Q: What does r²SCAN give for zinc indium aluminum oxide (Zn2InAlO5) (P6_3/mmc) (+2% biaxial strain parallel to (0001))?
A: The atomic volume is 11.6 Å^3/atom.

Q: What does AM05 give for intermetallic Ru5Rh (P-3m1) (+1.2% biaxial strain parallel to (0001))?
A: The atomic volume is 13.6 Å^3/atom.

Q: What does MACE-MPA-0 (machine-learned potential) give for SnGeSi2O8 (Imm2)?
A: The atomic volume is 9.6 Å^3/atom.

Q: What does PET-MAD-S 1.6 (machine-learned potential) give for rocksalt indium(III) nitride?
A: The atomic volume is 12.6 Å^3/atom.
In the lab, InN (P63mc) shows a volume of 15.39 Å³/atom (diffraction).

Q: What does MACE-MPA-0 (machine-learned potential) give for hafnium zirconium niobium nitride (HfZr2Nb2N5) (R3m) (uniaxially strained by -1% along [0001])?
A: The atomic volume is 11.6 Å^3/atom.

Q: What does GGA-PBEsol give for W4CoNi (R-3m)?
A: The atomic volume is 15.5 Å^3/atom.

Q: What does SevenNet-l3i5 (machine-learned potential) give for cotunnite (PbCl2) (Pnma) (-1.6% uniaxial strain along [100])?
A: The atomic volume is 28.1 Å^3/atom.
When unstrained PbCl2 (Pnma) is measured, the volume is 25.91 Å³/atom (diffraction).

Task: estimate the CHGNet 0.3.0 (machine-learned potential) result for Mg3SSeTe (P3m1) (uniaxially strained by -1% along [11-20]).
Answer: atomic volume 27.8 Å^3/atom

Q: What does PET-OMat-S (machine-learned potential) give for strontium gallium hydride (SrGa2H2) (P-3m1)?
A: The atomic volume is 15.8 Å^3/atom.
In the lab, it shows a volume of 15.71 Å³/atom (diffraction).

Q: What does GGA-PBE give for strontium zirconium niobium oxide (Sr2ZrNbO6) (P4/mmm)?
A: The atomic volume is 14.0 Å^3/atom.

Task: estimate the PET-OMat-S (machine-learned potential) result for intermetallic La2Co3 (Cmce).
Answer: atomic volume 19.1 Å^3/atom
As measured, La2Co3 (Cmce) has a volume of 19.59 Å³/atom (diffraction).

Q: What does GGA-PBEsol give for ordered HgS0.875Se0.125 (P3m1)?
A: The atomic volume is 26.0 Å^3/atom.

Q: What does MACE-MPA-0 (machine-learned potential) give for lutetium orthoniobate (P-4m2) (under 8 GPa pressure)?
A: The atomic volume is 10.8 Å^3/atom.

Task: estimate the CHGNet 0.3.0 (machine-learned potential) result for PtNiGeSi (Pmn2_1) (uniaxially strained by -0.8% along [001]).
Answer: atomic volume 14.6 Å^3/atom

Q: What does WC give for Rb2Sn2H5Br (P4/mmm) (under 1 GPa pressure)?
A: The atomic volume is 19.9 Å^3/atom.

Task: estimate the GGA-PBE result for hafnium platinum silicide (HfPtSi) (F-43m).
Answer: atomic volume 19.0 Å^3/atom
In experiments on HfPtSi (Pnma), the volume is 15.91 Å³/atom (diffraction).

Q: What does SevenNet-0 (machine-learned potential) give for Gd2AuAs4 (P-4m2)?
A: The atomic volume is 22.3 Å^3/atom.

Task: estimate the GGA-PBEsol result for zirconium tantalum niobium nitride (ZrTaNb2N4) (R-3m) (under 4 GPa pressure).
Answer: atomic volume 10.7 Å^3/atom

Task: estimate the r²SCAN result for strontium palladium arsenide (SrPd2As2) (I4/mmm) (+2% biaxial strain parallel to (001)).
Answer: atomic volume 20.3 Å^3/atom

Task: estimate the GFN1-xTB (tight binding) result for zinc-blende GaAs (F-43m).
Answer: atomic volume 24.1 Å^3/atom
In experiments on it, the volume is 22.59 Å³/atom (diffraction).

Task: estimate the GGA-PBEsol result for ordered Mg0.2Cd0.8O (I-4).
Answer: atomic volume 15.3 Å^3/atom

Q: What does revPBE give for silver sodium oxide (AgNaO) (P4/mmm)?
A: The atomic volume is 17.1 Å^3/atom.
Measurements on AgNaO (I-4m2) find a volume of 17.37 Å³/atom (diffraction).

Task: estimate the GGA-PBE result for GeHf2O6 (C222) (+1% biaxial strain parallel to (100)).
Answer: atomic volume 22.3 Å^3/atom

Task: estimate the PET-OMAD-S+D3(BJ) (machine-learned potential) result for SI (Aea2).
Answer: atomic volume 27.6 Å^3/atom